Relaxed structures from a DFT study of Ni on Mo's site in MoS2 (R3m)

They can include metastable forms and reference structures, such as a clean host or a free molecule. Learned potentials proposed many of the starting structures, and made any amorphous part.

A periodic cell (Mo15NiS32, charge -2, atomic moments summing to 1.8 μB), relaxed in r2SCAN+rVV10 with forces of up to 0.11 eV/Å left:
48
Lattice="6.3508 -3.6667 -6.1949 0 7.3333 -6.1949 6.3508 3.6667 6.1949" pbc="T T T"
S 6.353 3.708 -7.761
S 3.172 3.704 -7.75
S 9.535 3.704 -7.75
S 1.493 6.498 -7.56
S 11.214 6.496 -7.56
Mo 3.194 1.859 -6.212
Mo 6.355 1.863 -6.234
Mo 9.516 1.859 -6.212
Mo 4.771 4.597 -6.192
Mo 7.938 4.597 -6.192
Mo 6.355 7.324 -6.203
Mo 1.636 4.55 -6.14
Mo 11.072 4.549 -6.14
S 6.355 -1.96 -4.891
S 4.787 0.911 -4.684
S 7.922 0.911 -4.683
S 3.225 3.644 -4.611
S 9.484 3.644 -4.611
S 6.354 3.671 -4.648
S 1.66 6.377 -4.575
S 4.795 6.421 -4.62
S 7.914 6.421 -4.619
S 11.048 6.375 -4.574
S 4.771 -0.915 -1.566
S 7.937 -0.915 -1.566
S 3.181 1.825 -1.582
S 6.354 1.836 -1.565
S 9.527 1.825 -1.581
S 4.769 4.607 -1.562
S 7.938 4.607 -1.562
S 1.6 4.657 -1.606
S 11.107 4.656 -1.606
S 6.354 7.367 -1.513
Mo 1.583 2.801 -0.099
Mo 11.128 2.801 -0.1
Mo 3.246 0.018 0.018
Mo 9.463 0.018 0.018
Mo 4.759 2.762 -0.024
Mo 7.951 2.762 -0.024
Mo 6.355 5.509 0.007
Ni 6.354 10.427 0.224
S 6.355 1.849 1.529
S 3.144 1.871 1.514
S 9.566 1.871 1.514
S 4.754 4.586 1.54
S 7.955 4.586 1.54
S 6.354 7.317 1.579
S 6.354 5.68 4.486

A periodic cell (Mo15NiS32, charge -3, atomic moments summing to 0.9 μB), relaxed in r2SCAN+rVV10 with forces of up to 0.20 eV/Å left:
48
Lattice="6.3508 -3.6667 -6.1949 0 7.3333 -6.1949 6.3508 3.6667 6.1949" pbc="T T T"
S 4.775 0.967 -7.762
S 7.934 0.968 -7.761
S 3.209 3.667 -7.774
S 6.355 3.695 -7.767
S 9.5 3.668 -7.774
S 6.354 -1.721 -7.733
S 1.585 6.426 -7.684
S 11.125 6.428 -7.684
Mo 4.779 -0.831 -6.193
Mo 7.927 -0.831 -6.192
Mo 3.201 1.866 -6.198
Mo 6.354 1.88 -6.201
Mo 9.508 1.867 -6.198
Mo 1.651 4.526 -6.202
Mo 11.058 4.527 -6.202
Mo 4.78 4.596 -6.203
Mo 7.929 4.597 -6.203
Mo 6.355 7.319 -6.2
S 1.578 6.428 -4.718
S 11.133 6.429 -4.717
S 6.354 -1.705 -4.636
S 4.776 0.975 -4.631
S 7.933 0.976 -4.631
S 3.211 3.67 -4.627
S 6.355 3.698 -4.638
S 9.499 3.672 -4.627
S 4.79 6.413 -4.627
S 7.921 6.413 -4.627
S 4.788 -0.916 -1.578
S 7.923 -0.916 -1.577
S 7.95 4.588 -1.55
S 3.143 1.847 -1.535
S 6.353 1.84 -1.546
S 9.563 1.847 -1.536
S 4.758 4.588 -1.55
S 6.354 7.323 -1.549
Mo 3.25 0.002 0
Mo 9.46 0.004 0
Mo 4.754 2.757 0.001
Mo 7.953 2.757 0
Mo 6.354 5.499 0
Ni 6.355 10.283 -0.007
S 3.148 1.846 1.54
S 6.354 1.838 1.543
S 9.558 1.847 1.539
S 6.354 7.327 1.54
S 4.757 4.592 1.551
S 7.951 4.592 1.551

A periodic cell (Mo15NiS32, charge -2, net moment 2 μB), relaxed in HSE06:
48
Lattice="6.3508 -3.6667 -6.1949 0 7.3333 -6.1949 6.3508 3.6667 6.1949" pbc="T T T"
S 3.209 3.664 -7.756
S 9.496 3.662 -7.757
S 6.356 -1.757 -7.689
S 4.772 0.961 -7.735
S 7.936 0.961 -7.736
S 6.352 3.691 -7.737
S 1.584 6.414 -7.69
S 11.119 6.408 -7.693
Mo 4.784 -0.847 -6.183
Mo 7.934 -0.847 -6.183
Mo 3.192 1.857 -6.196
Mo 6.355 1.87 -6.195
Mo 9.517 1.857 -6.196
Mo 1.651 4.532 -6.206
Mo 11.056 4.53 -6.207
Mo 4.769 4.597 -6.202
Mo 7.938 4.596 -6.202
Mo 6.355 7.324 -6.2
S 6.357 -1.723 -4.658
S 6.353 3.697 -4.661
S 1.567 6.424 -4.734
S 4.779 6.421 -4.651
S 11.135 6.416 -4.731
S 4.768 0.973 -4.647
S 7.941 0.973 -4.646
S 3.205 3.671 -4.646
S 9.502 3.67 -4.646
S 7.928 6.419 -4.65
S 4.779 -0.909 -1.554
S 7.927 -0.911 -1.555
S 6.356 1.842 -1.526
S 3.154 1.857 -1.523
S 9.56 1.854 -1.521
S 4.76 4.591 -1.531
S 7.949 4.59 -1.531
S 6.354 7.325 -1.532
Mo 3.24 0.022 -0.005
Mo 9.468 0.014 -0.005
Mo 4.758 2.761 0.002
Mo 7.955 2.76 0.001
Mo 6.355 5.496 -0.001
Ni 6.351 10.366 -0.028
S 6.356 1.837 1.524
S 9.553 1.848 1.527
S 3.161 1.85 1.529
S 4.762 4.594 1.534
S 7.947 4.593 1.534
S 6.354 7.334 1.517

A periodic cell (Mo15NiS32, charge -3, net moment 1 μB), relaxed in HSE06 with forces of up to 0.11 eV/Å left:
48
Lattice="6.3508 -3.6667 -6.1949 0 7.3333 -6.1949 6.3508 3.6667 6.1949" pbc="T T T"
S 4.785 0.98 -7.78
S 3.204 3.703 -7.731
S 6.378 3.702 -7.738
S 9.552 3.703 -7.731
S 4.798 6.415 -7.738
S 7.957 6.415 -7.739
S 1.521 6.508 -7.527
S 11.235 6.507 -7.529
Mo 3.225 1.863 -6.207
Mo 6.379 1.857 -6.229
Mo 9.532 1.863 -6.207
Mo 4.796 4.594 -6.188
Mo 7.961 4.594 -6.188
Mo 6.379 7.313 -6.195
Mo 1.669 4.537 -6.138
Mo 11.088 4.538 -6.139
S 6.378 -2.003 -4.927
S 4.814 0.911 -4.695
S 7.943 0.912 -4.694
S 6.379 3.666 -4.664
S 3.255 3.644 -4.624
S 9.503 3.644 -4.625
S 1.696 6.379 -4.595
S 4.825 6.416 -4.629
S 7.933 6.416 -4.63
S 11.061 6.379 -4.597
S 0.028 1.992 -1.683
S 9.539 1.83 -1.55
S 1.62 4.645 -1.584
S 3.217 1.83 -1.549
S 6.378 1.833 -1.532
S 4.791 4.613 -1.535
S 7.965 4.613 -1.535
S 6.378 7.373 -1.488
Mo 1.632 2.805 -0.085
Mo 11.126 2.805 -0.086
Mo 3.292 0.032 0.027
Mo 9.465 0.032 0.025
Mo 4.786 2.772 -0.014
Mo 7.971 2.772 -0.015
Mo 6.379 5.514 0.011
Ni 6.378 10.432 0.237
S 6.379 1.845 1.513
S 3.178 1.882 1.505
S 9.579 1.882 1.503
S 4.775 4.598 1.525
S 7.982 4.598 1.525
S 6.378 7.326 1.56

A periodic cell (Mo15NiS32, charge -4), relaxed in HSE06:
48
Lattice="6.3508 -3.6667 -6.1949 0 7.3333 -6.1949 6.3508 3.6667 6.1949" pbc="T T T"
S 3.21 3.649 -7.755
S 9.488 3.65 -7.755
S 6.349 -1.756 -7.713
S 4.772 0.941 -7.741
S 7.927 0.942 -7.74
S 6.349 3.672 -7.74
S 1.578 6.42 -7.657
S 4.781 6.4 -7.749
S 7.919 6.4 -7.748
S 11.121 6.421 -7.657
Mo 4.758 -0.86 -6.192
Mo 7.94 -0.859 -6.19
Mo 6.35 1.849 -6.199
Mo 3.207 1.85 -6.197
Mo 9.493 1.851 -6.197
Mo 1.659 4.498 -6.198
Mo 11.041 4.498 -6.198
Mo 4.773 4.577 -6.2
Mo 7.927 4.577 -6.199
Mo 3.257 7.329 -6.191
Mo 6.35 7.291 -6.196
Mo 9.444 7.33 -6.191
S 6.35 -1.749 -4.669
S 4.772 0.947 -4.651
S 7.927 0.948 -4.651
S 6.35 3.671 -4.66
S 1.578 6.415 -4.731
S 11.122 6.415 -4.731
S 3.212 3.649 -4.642
S 9.488 3.65 -4.641
S 4.784 6.394 -4.642
S 7.916 6.394 -4.642
S 3.15 1.835 -1.514
S 6.348 1.821 -1.518
S 9.547 1.834 -1.515
S 4.749 4.578 -1.525
S 7.949 4.579 -1.525
S 6.349 7.315 -1.52
Mo 4.75 2.745 0.004
Mo 7.949 2.745 0.003
Mo 6.35 5.486 0.001
Ni 6.349 10.252 0
S 3.152 1.834 1.524
S 6.35 1.819 1.524
S 9.546 1.835 1.523
S 4.749 4.582 1.53
S 7.95 4.582 1.529
S 6.349 7.317 1.515

A periodic cell (Mo15NiS32, charge -2), relaxed in HSE06:
48
Lattice="6.3508 -3.6667 -6.1949 0 7.3333 -6.1949 6.3508 3.6667 6.1949" pbc="T T T"
S 3.202 3.645 -7.75
S 9.495 3.645 -7.751
S 6.35 -1.674 -7.727
S 4.764 0.973 -7.741
S 7.934 0.974 -7.741
S 6.349 3.688 -7.746
S 1.576 6.377 -7.667
S 4.771 6.41 -7.735
S 7.927 6.409 -7.735
S 11.121 6.376 -7.669
Mo 4.794 -0.836 -6.197
Mo 7.907 -0.836 -6.197
Mo 3.185 1.843 -6.194
Mo 9.515 1.844 -6.194
Mo 6.35 1.876 -6.197
Mo 1.641 4.495 -6.196
Mo 11.058 4.495 -6.196
Mo 4.773 4.578 -6.199
Mo 7.927 4.577 -6.199
Mo 3.204 7.307 -6.194
Mo 6.35 7.32 -6.198
Mo 9.496 7.306 -6.195
S 6.35 -1.68 -4.665
S 6.35 3.689 -4.652
S 1.583 6.373 -4.716
S 4.774 6.406 -4.658
S 7.925 6.406 -4.658
S 11.114 6.371 -4.715
S 4.767 0.972 -4.649
S 7.933 0.972 -4.649
S 3.207 3.646 -4.641
S 9.492 3.646 -4.641
S 3.129 1.823 -1.518
S 6.349 1.827 -1.527
S 9.57 1.822 -1.518
S 4.753 4.563 -1.529
S 7.945 4.563 -1.529
S 6.349 7.29 -1.526
Mo 4.745 2.732 0.001
Mo 7.955 2.732 0.001
Mo 6.35 5.463 0.004
Ni 6.35 10.27 0.008
S 3.131 1.823 1.52
S 6.35 1.824 1.528
S 9.569 1.823 1.519
S 4.753 4.562 1.536
S 7.946 4.561 1.536
S 6.349 7.293 1.526

A periodic cell (Mo15NiS32, charge -2, net moment 4 μB), relaxed in HSE06 with forces of up to 0.16 eV/Å left:
48
Lattice="6.3508 -3.6667 -6.1949 0 7.3333 -6.1949 6.3508 3.6667 6.1949" pbc="T T T"
S 3.211 3.647 -7.76
S 9.497 3.648 -7.759
S 1.692 6.364 -7.816
S 11.017 6.365 -7.816
S 4.78 0.93 -7.705
S 7.928 0.931 -7.705
S 6.354 3.67 -7.741
S 6.354 -1.872 -7.556
Mo 3.183 1.855 -6.191
Mo 6.354 1.869 -6.175
Mo 9.527 1.855 -6.191
Mo 4.776 4.587 -6.207
Mo 7.934 4.587 -6.207
Mo 3.223 7.299 -6.206
Mo 9.487 7.299 -6.206
Mo 4.775 -0.839 -6.109
Mo 7.934 -0.838 -6.11
S 1.565 6.446 -4.765
S 11.143 6.444 -4.763
S 3.172 3.692 -4.67
S 6.354 3.699 -4.654
S 9.537 3.691 -4.67
S 4.78 6.405 -4.657
S 7.929 6.405 -4.656
S 4.756 1.006 -4.618
S 7.953 1.006 -4.619
S 6.355 -1.618 -4.519
S 4.793 -0.917 -1.55
S 6.354 7.308 -1.567
S 7.916 -0.917 -1.549
S 3.129 1.847 -1.486
S 6.354 1.842 -1.519
S 9.579 1.847 -1.486
S 4.755 4.572 -1.527
S 7.953 4.572 -1.527
Ni 6.354 10.708 -0.262
Mo 4.752 8.21 -0.052
Mo 7.957 8.21 -0.053
Mo 6.355 0.003 0.001
Mo 4.76 2.749 0.018
Mo 7.948 2.749 0.019
Mo 6.354 5.492 -0.009
S 3.163 1.811 1.546
S 6.354 1.83 1.547
S 9.545 1.811 1.546
S 4.768 4.592 1.54
S 7.941 4.593 1.54
S 6.355 7.349 1.497

A periodic cell (Mo15NiS32, net moment 4 μB), relaxed in HSE06:
48
Lattice="6.3508 -3.6667 -6.1949 0 7.3333 -6.1949 6.3508 3.6667 6.1949" pbc="T T T"
S 6.357 -1.853 -7.681
S 4.764 0.93 -7.744
S 7.939 0.931 -7.744
S 3.188 3.664 -7.746
S 6.345 3.661 -7.731
S 9.5 3.655 -7.746
S 1.562 6.443 -7.675
S 4.777 6.409 -7.747
S 7.918 6.4 -7.748
S 11.122 6.422 -7.67
Mo 4.745 -0.874 -6.198
Mo 3.178 1.837 -6.198
Mo 6.35 1.829 -6.197
Mo 9.521 1.833 -6.197
Mo 1.623 4.549 -6.199
Mo 11.063 4.545 -6.195
Mo 4.763 4.583 -6.198
Mo 7.928 4.577 -6.197
Mo 6.349 7.324 -6.197
Mo 9.465 7.312 -6.195
S 6.358 -1.865 -4.725
S 4.765 0.928 -4.652
S 6.345 3.661 -4.662
S 1.555 6.445 -4.728
S 11.11 6.415 -4.709
S 7.939 0.927 -4.65
S 3.188 3.665 -4.65
S 9.5 3.653 -4.646
S 4.774 6.41 -4.649
S 7.916 6.4 -4.645
S 3.188 1.845 -1.537
S 6.356 1.831 -1.537
S 9.531 1.828 -1.529
S 4.766 4.588 -1.537
S 7.939 4.585 -1.536
S 6.344 7.347 -1.527
Mo 3.236 0.004 -0.005
Ni 0.229 0.135 -0.013
Mo 7.939 2.748 -0.002
Mo 1.62 2.792 -0.004
Mo 4.774 2.753 -0.002
Mo 6.352 5.502 -0.002
S 3.189 1.843 1.532
S 6.355 1.831 1.534
S 9.53 1.829 1.528
S 4.767 4.586 1.534
S 7.94 4.585 1.532
S 6.346 7.345 1.525

A periodic cell (Mo15NiS32, charge +2, net moment 2 μB), relaxed in HSE06 with forces of up to 0.25 eV/Å left:
48
Lattice="6.3508 -3.6667 -6.1949 0 7.3333 -6.1949 6.3508 3.6667 6.1949" pbc="T T T"
S 6.369 -1.774 -7.72
S 4.761 0.946 -7.737
S 7.949 0.957 -7.741
S 6.344 3.677 -7.732
S 9.517 3.659 -7.742
S 4.764 6.41 -7.747
S 7.926 6.4 -7.744
S 11.167 6.429 -7.646
Mo 4.78 -0.866 -6.2
Mo 7.945 -0.858 -6.206
Mo 6.352 1.849 -6.196
Mo 4.752 4.588 -6.197
Mo 7.937 4.582 -6.193
Mo 3.197 7.306 -6.203
Mo 9.494 7.28 -6.193
S 6.365 -1.792 -4.702
S 4.761 0.941 -4.659
S 7.947 0.944 -4.655
S 3.17 3.667 -4.651
S 6.342 3.676 -4.657
S 11.131 6.402 -4.697
S 1.499 6.457 -4.742
S 9.513 3.653 -4.642
S 4.757 6.411 -4.65
S 7.921 6.4 -4.643
S 3.172 1.829 -1.54
S 6.359 1.826 -1.543
S 9.555 1.808 -1.528
S 4.767 4.567 -1.54
S 7.944 4.561 -1.54
S 6.344 7.303 -1.537
S 9.521 7.332 -1.549
S 7.869 10.116 -1.478
Mo 6.347 -0.002 -0.002
Ni 0.213 0.227 -0.03
Mo 4.768 2.735 -0.005
Mo 7.953 2.728 -0.003
Mo 3.186 5.5 0
Mo 6.356 5.474 -0.001
Mo 9.517 5.499 -0.003
Mo 4.749 8.189 0.007
Mo 7.936 8.203 -0.004
S 3.169 1.829 1.526
S 6.357 1.826 1.537
S 9.554 1.812 1.526
S 4.768 4.561 1.537
S 7.946 4.559 1.536
S 6.349 7.3 1.539

A periodic cell (Mo15NiS32, charge -3, net moment 3 μB), relaxed in HSE06 with forces of up to 0.16 eV/Å left:
48
Lattice="6.3508 -3.6667 -6.1949 0 7.3333 -6.1949 6.3508 3.6667 6.1949" pbc="T T T"
S 6.358 -1.656 -7.86
S 4.756 0.98 -7.775
S 3.162 3.68 -7.723
S 6.341 3.674 -7.745
S 9.514 3.665 -7.73
S 4.77 6.4 -7.739
S 7.91 6.383 -7.747
S 11.094 6.403 -7.629
S 1.56 6.452 -7.617
Mo 4.803 -0.862 -6.289
Mo 3.188 1.84 -6.203
Mo 6.349 1.843 -6.223
Mo 9.5 1.84 -6.206
Mo 4.768 4.573 -6.194
Mo 7.918 4.566 -6.194
Mo 3.252 7.338 -6.179
Mo 6.352 7.304 -6.204
Mo 9.444 7.274 -6.181
Mo 11.054 4.521 -6.146
Mo 1.623 4.552 -6.147
S 6.366 -1.925 -4.864
S 4.782 0.903 -4.688
S 7.922 0.903 -4.685
S 6.341 3.648 -4.662
S 3.209 3.633 -4.636
S 9.469 3.616 -4.632
S 10.938 6.319 -4.552
S 1.716 6.366 -4.566
S 4.795 6.403 -4.648
S 7.886 6.387 -4.641
S 3.196 1.81 -1.554
S 1.593 4.635 -1.584
S 6.362 1.819 -1.541
S 9.549 1.791 -1.547
S 4.767 4.594 -1.532
S 7.939 4.584 -1.534
S 6.349 7.357 -1.487
Mo 1.618 2.798 -0.081
Mo 4.768 2.747 -0.017
Mo 7.958 2.737 -0.018
Mo 6.356 5.497 0.011
Ni 6.308 10.534 0.261
S 6.364 1.826 1.513
S 9.589 1.827 1.481
S 3.161 1.854 1.501
S 4.753 4.575 1.522
S 7.953 4.563 1.526
S 6.351 7.322 1.551

A periodic cell (Mo15NiS32, charge -1, net moment 3 μB), relaxed in HSE06 with forces of up to 0.19 eV/Å left:
48
Lattice="6.3508 -3.6667 -6.1949 0 7.3333 -6.1949 6.3508 3.6667 6.1949" pbc="T T T"
S 6.354 -1.618 -7.896
S 4.752 1.007 -7.782
S 7.955 1.007 -7.782
S 3.167 3.701 -7.728
S 6.354 3.708 -7.74
S 9.54 3.702 -7.728
S 4.775 6.411 -7.74
S 7.934 6.411 -7.74
S 1.496 6.486 -7.561
S 11.212 6.485 -7.561
Mo 3.181 1.856 -6.208
Mo 6.355 1.867 -6.23
Mo 9.528 1.856 -6.208
Mo 4.77 4.594 -6.19
Mo 7.939 4.594 -6.19
Mo 3.236 7.315 -6.174
Mo 9.474 7.315 -6.174
Mo 1.611 4.538 -6.144
Mo 11.098 4.538 -6.144
S 6.355 -1.916 -4.882
S 4.783 0.923 -4.7
S 7.926 0.924 -4.7
S 6.354 3.67 -4.664
S 3.213 3.647 -4.631
S 9.496 3.647 -4.631
S 1.648 6.376 -4.6
S 4.799 6.414 -4.636
S 7.91 6.414 -4.636
S 11.059 6.375 -4.599
S 3.171 1.818 -1.556
S 6.354 1.834 -1.551
S 9.537 1.818 -1.556
S 4.77 4.596 -1.544
S 7.938 4.596 -1.544
S 6.354 7.347 -1.503
Mo 1.577 2.825 -0.103
Mo 11.133 2.825 -0.103
Mo 6.355 0.005 -0.005
Mo 4.763 2.755 -0.022
Mo 7.947 2.755 -0.022
Mo 6.355 5.494 0.007
Ni 6.354 10.524 0.223
S 6.355 1.848 1.518
S 3.131 1.863 1.486
S 9.579 1.863 1.486
S 4.755 4.575 1.526
S 7.953 4.575 1.526
S 6.354 7.3 1.565

A periodic cell (Mo15NiS32, charge -1, net moment 5 μB), relaxed in HSE06 with forces of up to 0.11 eV/Å left:
48
Lattice="6.3508 -3.6667 -6.1949 0 7.3333 -6.1949 6.3508 3.6667 6.1949" pbc="T T T"
S 6.349 -1.83 -7.707
S 4.763 0.919 -7.738
S 7.936 0.919 -7.738
S 3.191 3.643 -7.74
S 6.349 3.65 -7.735
S 9.507 3.643 -7.74
S 1.596 6.396 -7.705
S 4.776 6.391 -7.74
S 7.922 6.391 -7.74
S 11.102 6.396 -7.706
Mo 4.758 -0.894 -6.194
Mo 7.942 -0.893 -6.194
Mo 6.35 1.823 -6.197
Mo 1.624 4.543 -6.195
Mo 11.076 4.543 -6.196
Mo 4.77 4.563 -6.197
Mo 7.929 4.563 -6.197
Mo 3.218 7.299 -6.194
Mo 6.35 7.309 -6.195
Mo 9.482 7.299 -6.194
S 6.35 -1.831 -4.681
S 4.763 0.92 -4.653
S 7.937 0.92 -4.653
S 3.192 3.642 -4.652
S 6.35 3.65 -4.658
S 9.507 3.642 -4.652
S 1.599 6.393 -4.681
S 11.1 6.392 -4.68
S 4.778 6.389 -4.65
S 7.922 6.389 -4.65
S 3.162 1.814 -1.525
S 6.349 1.813 -1.533
S 9.536 1.814 -1.525
S 4.762 4.566 -1.534
S 7.936 4.566 -1.533
S 6.349 7.332 -1.526
Mo 4.762 2.731 0.001
Mo 7.938 2.73 0.001
Mo 3.171 5.486 -0.002
Mo 6.35 5.485 0
Mo 9.529 5.486 -0.001
Ni 6.349 10.991 0.005
S 3.164 1.814 1.528
S 6.35 1.813 1.535
S 9.535 1.814 1.528
S 4.762 4.567 1.535
S 7.937 4.567 1.535
S 6.349 7.331 1.525

A periodic cell (Mo15NiS32, charge +1, net moment 3 μB), relaxed in HSE06 with forces of up to 0.19 eV/Å left:
48
Lattice="6.3508 -3.6667 -6.1949 0 7.3333 -6.1949 6.3508 3.6667 6.1949" pbc="T T T"
S 3.204 3.655 -7.752
S 4.8 6.406 -7.753
S 6.359 -1.786 -7.724
S 4.767 0.947 -7.747
S 7.954 0.958 -7.744
S 6.369 3.677 -7.726
S 9.532 3.68 -7.729
S 1.625 6.406 -7.723
S 7.95 6.415 -7.731
S 11.243 6.493 -7.538
Mo 7.939 -0.862 -6.216
Mo 3.183 1.838 -6.199
Mo 6.36 1.843 -6.198
Mo 11.095 4.537 -6.162
Mo 4.775 4.588 -6.199
Mo 7.951 4.592 -6.185
Mo 3.229 7.301 -6.218
Mo 6.351 7.333 -6.191
Mo 9.47 7.341 -6.161
S 1.564 6.427 -4.753
S 6.346 -1.851 -4.749
S 4.77 0.937 -4.655
S 7.945 0.931 -4.657
S 3.198 3.663 -4.652
S 6.357 3.671 -4.659
S 4.773 6.409 -4.651
S 11.104 6.413 -4.659
S 9.513 3.655 -4.628
S 7.916 6.41 -4.628
S 3.179 1.838 -1.548
S 6.352 1.834 -1.537
S 9.519 1.832 -1.526
S 4.768 4.583 -1.535
S 7.937 4.582 -1.534
S 6.342 7.331 -1.525
Ni 0.402 0.236 -0.091
Mo 4.766 2.748 -0.005
Mo 7.933 2.752 0.004
Mo 11.083 2.806 -0.013
Mo 3.184 5.506 0.005
Mo 6.354 5.492 0.005
Mo 7.977 8.195 -0.014
S 3.165 1.827 1.516
S 6.341 1.835 1.54
S 9.524 1.856 1.543
S 4.766 4.571 1.54
S 7.943 4.584 1.539
S 6.365 7.323 1.541

A periodic cell (Mo15NiS32, charge +2), relaxed in DD-RSH-CAM with forces of up to 0.20 eV/Å left:
48
Lattice="6.3508 -3.6667 -6.1949 0 7.3333 -6.1949 6.3508 3.6667 6.1949" pbc="T T T"
S 4.759 0.94 -7.747
S 3.188 3.657 -7.744
S 6.37 3.68 -7.734
S 9.549 3.703 -7.671
S 7.962 6.406 -7.695
S 11.193 6.481 -7.509
Mo 4.777 -0.884 -6.224
Mo 6.359 1.841 -6.212
Mo 1.626 4.58 -6.216
Mo 4.773 4.59 -6.21
Mo 7.923 4.579 -6.156
Mo 11.062 4.594 -6.053
Mo 9.484 7.286 -6.088
S 6.361 -1.894 -4.804
S 1.536 6.467 -4.803
S 4.773 0.925 -4.682
S 7.946 0.905 -4.682
S 3.189 3.675 -4.676
S 6.324 3.656 -4.653
S 4.755 6.424 -4.67
S 9.464 3.6 -4.604
S 7.859 6.401 -4.596
S 10.882 6.276 -4.438
S 1.677 -0.932 -1.614
S 4.832 -0.92 -1.575
S 0.036 1.931 -1.617
S 3.225 1.865 -1.591
S 1.62 4.649 -1.568
S 6.389 1.84 -1.543
S 9.547 1.791 -1.499
S 4.793 4.607 -1.539
S 7.929 4.581 -1.531
S 6.321 7.38 -1.48
Ni 0.419 0.24 -0.227
Mo 3.24 -0.006 -0.073
Mo 1.614 2.797 -0.068
Mo 6.357 0.013 0.004
Mo 7.959 2.746 0.015
Mo 4.789 2.759 -0.02
Mo 3.196 5.495 0.007
Mo 6.36 5.513 0.021
Mo 9.52 5.5 -0.011
S 3.178 1.831 1.481
S 6.353 1.844 1.543
S 4.779 4.571 1.547
S 7.952 4.584 1.549
S 9.558 1.842 1.566
S 6.381 7.348 1.579

A periodic cell (Mo15NiS32, charge +2), relaxed in DD-RSH-CAM with forces of up to 0.19 eV/Å left:
48
Lattice="6.3508 -3.6667 -6.1949 0 7.3333 -6.1949 6.3508 3.6667 6.1949" pbc="T T T"
S 1.716 6.367 -7.818
S 4.762 0.951 -7.742
S 3.196 3.66 -7.739
S 6.361 3.678 -7.732
S 9.528 3.68 -7.684
S 7.934 6.401 -7.706
S 11.081 6.403 -7.594
Mo 4.796 -0.865 -6.22
Mo 3.175 1.837 -6.198
Mo 6.361 1.846 -6.204
Mo 1.648 4.574 -6.203
Mo 4.774 4.593 -6.2
Mo 7.915 4.575 -6.16
Mo 11.04 4.572 -6.075
Mo 9.464 7.276 -6.113
S 6.373 -1.844 -4.774
S 1.566 6.45 -4.774
S 4.775 0.932 -4.67
S 7.95 0.917 -4.667
S 3.199 3.671 -4.66
S 4.763 6.429 -4.657
S 9.458 3.598 -4.603
S 6.327 3.659 -4.645
S 7.864 6.397 -4.597
S 10.9 6.274 -4.494
S 4.831 -0.916 -1.569
S 3.236 1.875 -1.577
S 0.04 2.004 -1.644
S 1.626 4.654 -1.565
S 6.398 1.843 -1.537
S 9.559 1.795 -1.5
S 4.802 4.609 -1.533
S 7.936 4.582 -1.523
S 6.33 7.378 -1.476
Ni 0.247 0.16 -0.258
Mo 3.257 0.017 -0.056
Mo 1.642 2.812 -0.058
Mo 6.362 0.011 0.009
Mo 7.969 2.747 0.016
Mo 4.801 2.765 -0.011
Mo 3.196 5.494 0.012
Mo 6.366 5.515 0.026
S 6.37 1.847 1.548
S 3.197 1.851 1.496
S 9.573 1.833 1.554
S 4.79 4.578 1.553
S 7.956 4.584 1.553
S 6.379 7.357 1.57

A periodic cell (Mo15NiS32, charge -1, net moment 1 μB), relaxed in DD-RSH-CAM with forces of up to 0.23 eV/Å left:
48
Lattice="6.3508 -3.6667 -6.1949 0 7.3333 -6.1949 6.3508 3.6667 6.1949" pbc="T T T"
Ni 6.351 3.426 -12.152
S 6.348 -1.684 -7.813
S 4.76 0.98 -7.773
S 6.355 3.686 -7.753
S 3.192 3.676 -7.738
S 9.521 3.675 -7.732
S 1.622 6.409 -7.659
S 4.786 6.413 -7.744
S 7.918 6.411 -7.747
S 11.073 6.409 -7.668
Mo 4.776 -0.849 -6.263
Mo 3.186 1.844 -6.21
Mo 6.356 1.857 -6.225
Mo 1.664 4.566 -6.163
Mo 4.785 4.584 -6.201
Mo 7.925 4.584 -6.2
Mo 11.052 4.564 -6.161
Mo 3.246 7.321 -6.189
Mo 9.451 7.314 -6.189
S 6.348 -1.81 -4.762
S 4.776 0.937 -4.685
S 7.937 0.927 -4.69
S 6.356 3.665 -4.665
S 4.807 6.413 -4.652
S 3.23 3.636 -4.644
S 9.483 3.633 -4.647
S 1.737 6.346 -4.577
S 10.96 6.341 -4.573
S 7.897 6.411 -4.648
S 3.177 1.824 -1.552
S 6.357 1.839 -1.55
S 1.601 4.638 -1.576
S 9.533 1.819 -1.546
S 4.78 4.599 -1.546
S 7.933 4.601 -1.546
S 6.352 7.381 -1.495
Mo 1.588 2.802 -0.069
Mo 6.355 0.003 -0.01
Mo 4.766 2.757 -0.02
Mo 7.946 2.761 -0.019
Mo 3.176 5.507 -0.016
Mo 6.357 5.512 0.004
S 6.357 1.846 1.518
S 9.556 1.848 1.495
S 3.155 1.852 1.497
S 4.767 4.584 1.525
S 7.948 4.587 1.526
S 6.353 7.351 1.541

A periodic cell (Mo15NiS32, charge -2, net moment 2 μB), relaxed in DD-RSH-CAM with forces of up to 0.14 eV/Å left:
48
Lattice="6.3508 -3.6667 -6.1949 0 7.3333 -6.1949 6.3508 3.6667 6.1949" pbc="T T T"
S 3.208 3.644 -7.751
S 9.5 3.644 -7.751
S 10.979 6.349 -7.818
S 1.726 6.353 -7.816
S 4.775 0.95 -7.716
S 7.934 0.951 -7.717
S 6.353 3.671 -7.74
S 4.801 6.412 -7.742
S 7.905 6.411 -7.743
S 6.355 -1.773 -7.627
Mo 3.188 1.852 -6.189
Mo 6.355 1.871 -6.179
Mo 9.522 1.852 -6.189
Mo 4.779 4.584 -6.203
Mo 7.93 4.584 -6.203
Mo 3.239 7.297 -6.205
Mo 6.354 7.333 -6.193
Mo 9.469 7.293 -6.205
Mo 4.778 -0.824 -6.133
Mo 7.936 -0.823 -6.134
S 3.181 3.678 -4.662
S 6.354 3.694 -4.652
S 9.527 3.677 -4.662
S 1.625 6.41 -4.721
S 4.787 6.405 -4.655
S 7.92 6.404 -4.654
S 11.083 6.408 -4.72
S 6.357 -1.637 -4.573
S 4.76 1.001 -4.621
S 7.951 1.002 -4.621
S 3.137 1.841 -1.493
S 6.355 1.843 -1.52
S 9.574 1.841 -1.492
S 4.758 4.574 -1.525
S 7.951 4.573 -1.525
S 6.354 7.315 -1.55
Ni 6.343 10.759 -0.222
Mo 4.761 2.749 0.016
Mo 7.95 2.748 0.016
Mo 6.356 5.493 -0.003
Mo 4.738 8.203 -0.036
Mo 7.971 8.204 -0.036
S 3.16 1.812 1.535
S 6.355 1.833 1.545
S 9.552 1.812 1.535
S 4.768 4.588 1.541
S 7.942 4.588 1.542
S 6.354 7.345 1.502
